First-principles data

crystal; space group; case; expt.; functional; remark; result
Pd2GeSi; Pmn21; (100) surface, 6.9 Å film; -; PBEsol; -; work function 4.64 eV
fluorite CdF2; -; (111) face, film thickness 19.0 Å; bulk CdF2 (Fm-3m): smallest direct gap 8.7 eV; PBE0@PBE; -; calculated direct band gap 6.092 eV
Fe3CoNi2; C2/m, monoclinic; -; -; PBEsol; -; net magnetic moment μ 1.78 Bohr magnetons per atom
Pb2SnSeTe2; P-3m1, trigonal; (10-10) face, film thickness 15.7 Å; -; optB88-vdW; doubtful: it includes the strain energy of another functional's geometry; surface energy per unit area 0.50 J m⁻²
CuAl6; C2/m, monoclinic; (100) face, film thickness 13.3 Å; -; PBE+D2; doubtful; DOS within ~0.2 eV of EF 0.413 states/eV per atom
InGa3Se3S; P3m1, trigonal; Hg_{Ga} center (next to 1 Ga and 3 Se), dopant: Hg, 8.33%; -; PBE+D3(BJ); doubtful; "total spin moment ms of the cell 0.220 μ_B; largest atomic spin magnetic moment 0.016 μ_B"
TiNbO4; Cmmm, orthorhombic; (100) face, film thickness 10.0 Å; -; optB88-vdW; doubtful: the average over energy may be far from the value at the Fermi level itself, and can even change the other way; DOS within ~0.2 eV of EF 0.434 states/eV per atom
Th4As3PTe4; I-42m, tetragonal; -; -; PBEsol; -; E_f -1.19 eV per atom
In2NP; P3m1; (11-20) surface, 7.8 Å film; -; WC; -; calculated electronic band gap 0.74 eV
InGaP2; Pmn2_1, orthorhombic; -; -; PBEsol; -; "lattice parameter a 3.992 angstrom; lattice parameter b 8.022 angstrom; c-axis length 5.648 angstrom; volumetric mass density 4.527 g/cm³; mean nearest-neighbour (NN) spacing 2.396 angstrom; separation of the closest pair of atoms 2.352 angstrom"
wurtzite GeC; -; neutral H_{i} center, 48-atom supercell, Ge-rich conditions; -; r²SCAN+D3(BJ)-ATM; doubtful: it includes the strain energy of another functional's geometry; ΔEf 2.77 eV
TiGe3S4Se4; -; sheet; -; LDA; doubtful; work function 6.04 eV
CrMoO6; P4cc, tetragonal; -; -; PBEsol; -; "volumetric mass density 4.016 g/cm³; mean nearest-neighbour (NN) spacing 1.713 angstrom; lattice parameter a 4.897 angstrom; c-axis length 8.414 angstrom; average distance from Cr to its 5 nearest neighbors 1.743 angstrom"
Y2Sc3N5; I4/mmm, tetragonal; (110) face, film thickness 4.7 Å; -; r2SCAN; -; ionisation energy 3.09 eV
Sn2GeSi; P3m1, trigonal; neutral H_{i} center, (0001) biaxial strain ε = -0.75%, 36-atom cell, relative to the pure elements; -; PBE+D3(BJ); doubtful: it includes the strain energy of another functional's geometry; ΔEf 1.03 eV
Co3Ni; P4/mmm, tetragonal; -; -; PBEsol; -; "lattice parameter a 2.439 angstrom; c-axis length 6.968 angstrom; volumetric mass density 9.437 g/cm³; mean nearest-neighbour (NN) spacing 2.439 angstrom; separation of the closest pair of atoms 2.439 angstrom"